Within PET-OMAD-S (machine-learned potential), tetragonal BaO6SrTi2 [P4mm] (+1.2% uniaxial strain along [100]) is found to have a mean atomic volume of 12.3 Å³/atom.
Within PBE+D3(BJ), monoclinic BiSb3Se4Te2 [Pm] (-3% biaxial strain in the (001) plane) (remark: doubtful: the gap is so narrow that the bands may be inverted) is found to have a hole conductivity effective mass (directional harmonic mean) of 0.132 m_e.
A two-dimensional (2D) nanosheet of PtSe8SnZr2 was studied in LAK, where its conduction band minimum below the vacuum level equals 4.98 eV.
C54 TiSi2 [Fddd] (at 4.5 GPa) was studied in PBE, where its mean density of states in a window of roughly ±0.2 eV centred on EF equals 0.359 states/eV per atom.
Experimentally, BaFe2Se3 (Pnma) has a volume of 24.50 Å³/atom (5 K, diffraction). orthorhombic BaFe2Se3 [Cmcm] was studied in LDA, where its mean atomic volume equals 20.6 Å³/atom.
monoclinic NbPtS4 [P2/m] (at 1 GPa) was studied in GFN1-xTB (tight binding), where its mean atomic volume equals 16.0 Å³/atom.
Within PBE, Sr2LaNbO6 [Amm2] is found to have a mean atomic volume of 18.4 Å³/atom.
Within PBE, a two-dimensional (2D) nanosheet of Br2Pb is found to have a frequency of the lowest Γ-point optical mode (negative values denote imaginary frequencies) of 57.66 1/cm.